Simulation summary

- alpha-Ti [P63/mmc], -0.8% biaxial strain in the (0001) plane: MEAM (force field) elastic strain energy 1.382 meV per atom, direction-averaged in-plane stress σ_ip (positive for tension) -1.597 GPa
- NaCl-type calcium telluride, -3% biaxial strain in the (111) plane: GGA-PBEsol V/N 30.0 Å³/atom; vs experimental value: unstrained CaTe (Fm-3m): volume 31.93 Å³/atom (diffraction)
- 3R-calcium disilicide [R3̄m]: r²SCAN (remark: doubtful) phonon resistivity ρ_ph perpendicular to c at room temperature 50.04 μΩ-cm, phonon-limited resistivity along the c axis at room temperature 33.19 μΩ-cm, λ 0.157, electron mean free path λ (300 K) 15.20 nm; vs experimental value: resistivity 33.2 μΩ cm (3-layer polytype, polycrystal, 273 K)
- MgNi₂Sn [Fm3̄m]: SCAN near-Fermi-level density of states (DOS, window half-width ≈ 0.2 eV) 0.487 states/eV per atom, mean carrier speed at the Fermi energy 6.558 10⁵ m/s
- Pt2In3 [P-3m1]: PW91 near-Fermi-level density of states (DOS, window half-width ≈ 0.2 eV) 0.260 states/eV per atom
- bcc molybdenum, +3% uniaxial strain along [111], other dimensions held: GGA-PBE near-Fermi-level density of states (DOS, window half-width ≈ 0.2 eV) 0.626 states/eV per atom, mean carrier speed at the Fermi energy 7.906 10⁵ m/s, ħω_p (directional average) 8.511 eV, free-carrier plasma energy in the ab plane 8.488 eV, bare c-axis plasma frequency ω_p,c 8.559 eV, product of resistivity and electron mean free path, averaged over directions 6.109 10⁻¹⁶ Ω m²; vs experimental value: Mo (Im-3m): product of resistivity and mean free path 6.2 10⁻¹⁶ Ω m² (film, 295 K, by Fuchs' model, Fuchs-Sondheimer fit of resistivity against thickness); unstrained Mo (Im-3m): plasma energy 7.5 eV, plasma energy 7.2 eV (295 K, Drude fit)
- zinc-blende beryllium selenide [F4̄3m], at 5 GPa: GGA-PBEsol (remark: without LO-TO splitting) highest optical phonon frequency at Γ 551 cm-1; vs experimental value: BeSe (F-43m): highest zone-centre phonon 501 cm⁻¹ (film, Raman scattering)
- wurtzite zinc telluride [P6₃mc], -3.6% biaxial strain in the (0001) plane: AM05 elastic strain energy 25.64 meV per atom
- 2H-LiNbS₂, -1.5% uniaxial strain along [0001]: GW (G0W0 from PBE) calculated lowest direct band-gap energy E_dir 1.982 eV
- MgIn₂GeN₄ [I4̄]: PET-OMAD-S (machine-learned potential) incompressibility 141 GPa
- HfTa₃C₄ [P4/mmm]: PET-MAD-S 1.6 (machine-learned potential) G_VRH 147.6 GPa, Hill Young's modulus E_H 369.0 GPa, C11 438.8 GPa, C12 227.7 GPa, C13 70.23 GPa, C33 595.5 GPa
- Al2BAs3 [I-4m2], -0.5% biaxial strain in the (110) plane: PBEsol+D3(BJ) calculated lowest direct band-gap energy E_dir 0.934 eV
- WMoIrPt [Pmm2], on the lattice of WMoIrCu: GGA-PBEsol bulk resistivity at room temperature 9.4 μΩ-cm
- calcite-type cadmium carbonate: HSE calculated lowest direct band-gap energy E_dir 5.645 eV
- tetragonal platinum(II) sulfide: GW (G0W0 from PBE) calculated bandgap 1.11 eV; vs experimental value: optical gap 0.8 eV (tetragonal, B17, polycrystal)
- Sr₄Te₃O [Pm3̄m]: GGA-PBE ΔH_f -1.64 eV per atom
- CoNiSi₄ [P4/mmm]: GGA-PBEsol incompressibility 184 GPa
- NbCu [I4₁/amd]: GGA-PBEsol V/N 14.6 Å³/atom
- MgCdSe₂ [P3m1]: GGA-PBEsol electron band mass 0.12 m_0
- SrMg₂Sb₂ [P3̄m1]: PET-OMat-S+D3(BJ) (machine-learned potential) average κ_L at room temperature 6.827 W m⁻¹ K⁻¹, κ_L (⊥ c, 300 K) 6.899 W m⁻¹ K⁻¹, c-axis phonon thermal conductivity κ_ph at room temperature 6.684 W m⁻¹ K⁻¹, orientation-averaged phonon thermal conductivity at room temperature for isotopically pure material 6.915 W m⁻¹ K⁻¹
- Hf₃MoN₄ [P6̄m2]: SevenNet-0 (machine-learned potential) C44 83.93 GPa, Voigt-Reuss-Hill Poisson ratio ν_VRH 0.357, longitudinal sound velocity v_l (polycrystalline) 5.434 km/s, transverse sound velocity v_t of the polycrystalline aggregate 2.562 km/s, Debye temperature Θ_D from the average sound velocity 383.1 K
- chalcopyrite silver gallium selenide: GGA-PBEsol theoretical density 5.730 g/cm3, mean distance to the closest neighbouring atom 2.470 Å, unit cell dimension a 5.918 Å, cell length c 11.11 Å, mean Ag-site bond distance (CN = 4) 2.601 Å; vs experimental value: density 5.84 g/cm³ (chalcopyrite, X-ray), a = 5.96 Å
- HfF₂ [I4/mmm]: DFT-LDA resistivity–mean free path product in the basal plane 22.94 10⁻¹⁶ Ω m², (ρλ)_c 5.218 10⁻¹⁶ Ω m²
- tetragonal palladium oxide, at 15 GPa: r²SCAN V/N 11.6 Å³/atom; vs experimental value: PdO (P42/mmc) at ambient pressure: volume 12.23 Å³/atom (diffraction)
- KNa₃I₄ [Pm3̄m]: HSE (remark: doubtful: it includes the strain energy of another functional's geometry) ΔH_mix relative to NaI (Fm3̄m) and KI (Fm3̄m) 28.36 meV per atom
- hexagonal close-packed yttrium, at 4.5 GPa: GGA-PBEsol V/N 28.5 Å³/atom; vs experimental value: Y (P63/mmc) at ambient pressure: volume 33.18 Å³/atom (diffraction)
- alpha-Sn [Fd-3m], +1.5% biaxial strain in the (001) plane: GGA-PBEsol lowest optical-branch frequency at the BZ center (negative for an imaginary mode) 178.1 cm-1
- TiS2 [I41/amd]: TPSS (remark: doubtful: it includes the strain energy of another functional's geometry) ΔH_f -1.18 eV per atom; vs experimental value: TiS2 (P-3m1): formation enthalpy -1.4064 eV/atom (298 K)
- Heusler ZrNi2In [Fm-3m]: GGA-PBEsol near-Fermi-level density of states (DOS, window half-width ≈ 0.2 eV) 0.801 states/eV per atom, mean carrier speed at the Fermi energy 3.372 10⁵ m/s, G_VRH 60.52 GPa, Hill Young's modulus E_H 160.9 GPa, C11 212.5 GPa, C12 129.0 GPa
- γ-TiAl [P4/mmm]: AM05 resistivity–mean free path product in the basal plane 8.023 10⁻¹⁶ Ω m², (ρλ)_c 10.06 10⁻¹⁶ Ω m²
- C54-titanium disilicide: GGA-PBEsol longest Ti–neighbour distance in the first coordination sphere 2.751 Å
- In₂SeS [R3m]: PET-OMAD-S+D3(BJ) (machine-learned potential) V/N 25.8 Å³/atom